Ta7Mo (#139), (001) in-plane biaxial strain of +1.5% by r2SCAN+rVV10 -> average DOS within approximately ±0.2 eV of the Fermi level 1.142 states/eV per atom
tetradymite-type Sb2SeTe2 (R-3m) by rVV10 -> K0 35 GPa; vs experiment: bulk modulus = 44 GPa (powder, high-pressure X-ray diffraction)
cobalt monoboride (#62) by DFT (LDA) -> average DOS within approximately ±0.2 eV of the Fermi level 0.186 states/eV per atom
Co3Pt2Al3 (#166) by DFT-HSE06 -> calculated energy band gap 0.00 eV
C10H6Te2 (#2) by HSE06+D3 -> lattice parameter a 5.811 angstrom, cell length b 8.116 angstrom, length of lattice vector c 10.41 angstrom, density ρ 2.674 g/cm3, mean nearest-neighbor separation 1.260 angstrom, shortest H–neighbor distance in the first coordination shell 1.080 angstrom
AgCu3In3 (I4mm) by HSE12s (remark: doubtful: it relaxed to a cell whose proportions differ from the given one's by over 8%) -> average DOS within approximately ±0.2 eV of the Fermi level 0.330 states/eV per atom
RuCo3Cu (#160) by DFT-PBEsol -> lattice parameter a 2.534 angstrom, length of lattice vector c 30.62 angstrom, density ρ 9.990 g/cm3, mean nearest-neighbor separation 2.463 angstrom
BaIr2Ga5 (Immm), on the lattice of BaNi2Ga5 by DFT-r2SCAN -> Debye temperature from elastic constants 261.5 K
As2S2Se (#166), (0001) in-plane biaxial strain of +1.5% by PET-MAD-S 1.6+D3(BJ) (machine-learned potential) -> cell volume per atom 21.4 A^3/atom
HfCuSn (#194) by DFT-HSE06 -> cell volume per atom 18.3 A^3/atom
Pb2Sn4Se5Te (#156) by PET-OMAD-S (machine-learned potential) -> enthalpy of formation -0.44 eV/atom
Mn2GeAl (#123) by DFT-PBEsol -> enthalpy of formation -0.13 eV/atom